Computed values

Experimentally, SrTiO3 (Pm-3m) has an electronic permittivity of 5.2 (perovskite). cubic SrTiO3 (Pm-3m) was studied in B3LYP, where its optical permittivity ε_opt equals 5.17.

Within PBE+D3, scheelite-type BaWO4 (I41/a) is found to have an optical permittivity ε_opt of 3.44.

Experimentally, Y3Al5O12 (Ia-3d) has an electronic permittivity of 3.5 (garnet). YAG (Y3Al5O12) (Ia-3d) was studied in HSEsol, where its optical permittivity ε_opt equals 3.32.

TlTiO(PO4) (Pna21) was studied in PBE, where its optical permittivity ε_opt equals 4.43.

When KI (Fm-3m) is measured, the electronic permittivity is 2.69 (NaCl type). rock salt KI was studied in RPBE, where its optical permittivity ε_opt equals 2.60.

In experiments on ZrS2 (P-3m1), the electronic permittivity is 9.23 (in the basal plane, infrared reflectivity). Within r2SCAN+rVV10 with independent particles and G0W0's gap, 1T-ZrS2 (using the r2SCAN-rVV10 relaxed structure) is found to have an optical permittivity ε_opt of 7.78.

Within PBEsol, eulytine (Bi4Si3O12) is found to have an optical permittivity ε_opt of 4.32.

Na2W2O7 (Cmce) was studied in BLYP, where its optical permittivity ε_opt equals 3.13.

orthorhombic YFeO3 was studied in PBE0, where its optical permittivity ε_opt equals 4.92.

Within PBE, Sr5Nb4O15 (P-3c1) is found to have an optical permittivity ε_opt of 4.84.

Within revPBE+D3, YVO4 (I41/amd) is found to have an optical permittivity ε_opt of 4.22.

In experiments on AgGaS2 (I-42d), the electronic permittivity is 5.7 (chalcopyrite). Within r2SCAN with independent particles and G0W0's gap, chalcopyrite AgGaS2 (I-42d) (structure relaxed at the r²SCAN level) is found to have an optical permittivity ε_opt of 5.81.

Experimentally, CdP2 (tetragonal) has an electronic permittivity of 8.1 (single crystal, in the basal plane, 300 K, infrared reflectivity oscillator fit). tetragonal CdP2 was studied in HSEsol, where its optical permittivity ε_opt equals 8.34.

When ZnSiAs2 (I-42d) is measured, the electronic permittivity is 10.308 (in the basal plane). Within HSE06, chalcopyrite ZnSiAs2 (I-42d) is found to have an optical permittivity ε_opt of 10.3.

tetragonal ZnF2 (structure relaxed at the r²SCAN level) was studied in r2SCAN with independent particles and HSE06's gap, where its optical permittivity ε_opt equals 2.25.

CaTa2O6 (Pnma) (on the r2SCAN structure) was studied in PBEsol (remark: on the structure from r²SCAN), where its optical permittivity ε_opt equals 4.98.

Within HSE06+D3, SrGa2S4 (Fddd) is found to have an optical permittivity ε_opt of 4.85.

orthorhombic PrScO3 was studied in r2SCANh, where its optical permittivity ε_opt equals 4.34.

Within HSE06, DyFeO3 (Pnma) (r2SCAN+U relaxed structure) (remark: on the structure from r²SCAN+U) is found to have an optical permittivity ε_opt of 4.98.

zincospiroffite (Zn2Te3O8) was studied in r2SCAN, where its optical permittivity ε_opt equals 4.06.

Ba3MgNb2O9 (P-3m1) was studied in BLYP, where its optical permittivity ε_opt equals 4.70.

Experiment gives KCoF3 (Pm-3m) an electronic permittivity of 2.18 (infrared reflectivity fit). cubic KCoF3 was studied in revPBE+D3, where its optical permittivity ε_opt equals 2.92.

lithiophilite (LiMnPO4) was studied in LDA, where its optical permittivity ε_opt equals 3.60.

As measured, PbSe (Fm-3m) has an electronic permittivity of 24 (cubic). Within revPBE+D3, rock salt PbSe is found to have an optical permittivity ε_opt of 21.4.